Computed values

[HISS+SOC] orthorhombic Sr2Mg2HfScPt4 (No. 21): average DOS within approximately ±0.2 eV of the Fermi level = 0.387 states/eV per atom
[r²SCAN] tetragonal Rh5CuAl4 (No. 123): average DOS within approximately ±0.2 eV of the Fermi level = 0.277 states/eV per atom
[M06-SX] Ta2WRu (Fm-3m): average DOS within approximately ±0.2 eV of the Fermi level = 0.126 states/eV per atom
[WC] tetragonal Ti2Ag (No. 139), uniaxial strain ε = -1.5% along [001]: average DOS within approximately ±0.2 eV of the Fermi level = 0.634 states/eV per atom, mean Fermi velocity ⟨vF⟩ = 3.475 10⁵ m/s, strain energy per atom = -0.205 meV atom⁻¹, applied uniaxial stress (σ > 0 for tension) = -0.532 GPa
[r²SCAN] trigonal ordered Ba0.5Sr0.5CuGa (No. 164), in the BaSrPd2Ga2 lattice: average DOS within approximately ±0.2 eV of the Fermi level = 0.920 states/eV per atom, Drude plasma energy ħω_p averaged over directions = 4.675 eV, free-carrier plasma energy in the ab plane = 5.209 eV, orientationally averaged ρλ figure of merit = 13.09 10⁻¹⁶ Ω m², in-plane ρ0 × λ (⊥ c) = 11.24 10⁻¹⁶ Ω m², ρ × λ parallel to the c axis = 19.54 10⁻¹⁶ Ω m²
[OFR2] Sn3Ge2Si3 (P3m1), at 0.5 GPa: average DOS within approximately ±0.2 eV of the Fermi level = 0.161 states/eV per atom
[r²SCAN] tetragonal calcium diazenide (CaN2) (No. 139): average DOS within approximately ±0.2 eV of the Fermi level = 0.428 states/eV per atom, mean Fermi velocity ⟨vF⟩ = 5.642 10⁵ m/s, Drude plasma energy ħω_p averaged over directions = 5.553 eV, free-carrier plasma energy in the ab plane = 4.604 eV, c-axis unscreened plasma energy = 7.078 eV, orientationally averaged ρλ figure of merit = 10.01 10⁻¹⁶ Ω m²
[GGA-PBEsol] tetragonal BaCaZn (No. 123): average DOS within approximately ±0.2 eV of the Fermi level = 0.869 states/eV per atom, arithmetic mean of the Voigt and Reuss shear moduli = 13.59 GPa, Young's modulus (Voigt–Reuss–Hill average) = 33.37 GPa, elastic stiffness coefficient c11 = 43.07 GPa, elastic stiffness coefficient c12 = 9.12 GPa, elastic stiffness coefficient c13 = 12.93 GPa
[r²SCAN] tetragonal Ti2RuB2 (No. 127): average DOS within approximately ±0.2 eV of the Fermi level = 0.186 states/eV per atom
[r²SCAN] Ti3Mo2Co (P4/mmm): average DOS within approximately ±0.2 eV of the Fermi level = 1.037 states/eV per atom, spin polarization around the Fermi energy = 2.70 %, largest local spin magnetic moment μ_spin = 1.235 Bohr magnetons
[LDA] tetragonal ScZn2In (No. 123): average DOS within approximately ±0.2 eV of the Fermi level = 0.592 states/eV per atom, mean Fermi velocity ⟨vF⟩ = 5.733 10⁵ m/s
[r2SCAN-L] SrLaCuIn (F-43m): average DOS within approximately ±0.2 eV of the Fermi level = 0.760 states/eV per atom, mean Fermi velocity ⟨vF⟩ = 3.940 10⁵ m/s
[r2SCAN+rVV10] tetragonal Sb3Se2 (No. 139): average DOS within approximately ±0.2 eV of the Fermi level = 0.505 states/eV per atom
[HSE06] tetragonal NiInAs (No. 129): average DOS within approximately ±0.2 eV of the Fermi level = 0.334 states/eV per atom
[HSE06] Heusler MnPd2In, (001) in-plane biaxial strain of +1.5%, no out-of-plane cell relaxation: average DOS within approximately ±0.2 eV of the Fermi level = 0.343 states/eV per atom, spin polarization around the Fermi energy = -12.22 %, largest local spin magnetic moment μ_spin = 4.564 Bohr magnetons, strain energy per atom = 5.397 meV atom⁻¹, average in-plane normal stress (+ tensile, − compressive) = 3.490 GPa; vs measured: unstrained MnPd2In (Fm-3m): ordered moment = 4.3 μB (powder, for Mn, neutron diffraction)
[SCAN] rhombohedral WAl5 (No. 155), uniaxial strain ε = +1.2% along [1-100]: average DOS within approximately ±0.2 eV of the Fermi level = 0.248 states/eV per atom
[optB88-vdW] tetragonal ZrZnAl2 (No. 123): average DOS within approximately ±0.2 eV of the Fermi level = 0.250 states/eV per atom
[HSE06] zinc-blende cobalt mononitride, under 12 GPa pressure: average DOS within approximately ±0.2 eV of the Fermi level = 0.565 states/eV per atom, mean Fermi velocity ⟨vF⟩ = 6.072 10⁵ m/s
[HSE06] cubic HfNb3C4 (No. 221): average DOS within approximately ±0.2 eV of the Fermi level = 0.298 states/eV per atom
[GGA-PBEsol] Co3NiSi4 (R3): average DOS within approximately ±0.2 eV of the Fermi level = 0.395 states/eV per atom
[r²SCAN] MgSc3N (Pm-3m): average DOS within approximately ±0.2 eV of the Fermi level = 0.909 states/eV per atom, arithmetic mean of the Voigt and Reuss shear moduli = 62.21 GPa, Young's modulus (Voigt–Reuss–Hill average) = 153.7 GPa, elastic stiffness coefficient c11 = 150.4 GPa, elastic stiffness coefficient c12 = 69.84 GPa, elastic stiffness coefficient c44 = 83.27 GPa
[r²SCAN] Ti6RhNi (Pm-3): average DOS within approximately ±0.2 eV of the Fermi level = 1.214 states/eV per atom
[r²SCAN] tetragonal LaPt2Al2 (No. 139): average DOS within approximately ±0.2 eV of the Fermi level = 0.611 states/eV per atom, Drude plasma energy ħω_p averaged over directions = 5.805 eV, free-carrier plasma energy in the ab plane = 6.488 eV, orientationally averaged ρλ figure of merit = 9.564 10⁻¹⁶ Ω m², in-plane ρ0 × λ (⊥ c) = 7.621 10⁻¹⁶ Ω m², ρ × λ parallel to the c axis = 19.51 10⁻¹⁶ Ω m²
[GGA-PBEsol] trigonal Fe2Zn3 (No. 164): average DOS within approximately ±0.2 eV of the Fermi level = 0.729 states/eV per atom, spin polarization around the Fermi energy = -38.35 %, elastic stiffness coefficient c11 = 162.6 GPa, elastic stiffness coefficient c12 = 119.3 GPa, elastic stiffness coefficient c13 = 40.36 GPa, elastic stiffness coefficient c33 = 240.5 GPa
[PBEsol+U] tetragonal AuCuAsO4 (No. 82): average DOS within approximately ±0.2 eV of the Fermi level = 0.434 states/eV per atom
[WC] LaRu2Ge2 (I4/mmm): average DOS within approximately ±0.2 eV of the Fermi level = 0.475 states/eV per atom
[AM05] hexagonal Zr4AlAsN2 (No. 187): average DOS within approximately ±0.2 eV of the Fermi level = 0.336 states/eV per atom
[r2SCAN+rVV10] cubic ordered PbGe0.25Sn0.75 (No. 215): average DOS within approximately ±0.2 eV of the Fermi level = 0.142 states/eV per atom
[LDA+SOC] rhombohedral Zr5Si (No. 155), in the Ti5Si lattice: average DOS within approximately ±0.2 eV of the Fermi level = 0.857 states/eV per atom
[r2SCAN+rVV10] orthorhombic molybdenum phosphide (MoP) (No. 63), in the CrP lattice: average DOS within approximately ±0.2 eV of the Fermi level = 0.433 states/eV per atom, mean Fermi velocity ⟨vF⟩ = 6.307 10⁵ m/s
[LDA+SOC] rhombohedral ordered W1.5Mo1.5Sn0.5Ge0.5 (No. 146), in the Nb3Mo3SnGe lattice: average DOS within approximately ±0.2 eV of the Fermi level = 0.539 states/eV per atom
[HSE06] La3Zn2Si (Cmmm): average DOS within approximately ±0.2 eV of the Fermi level = 0.625 states/eV per atom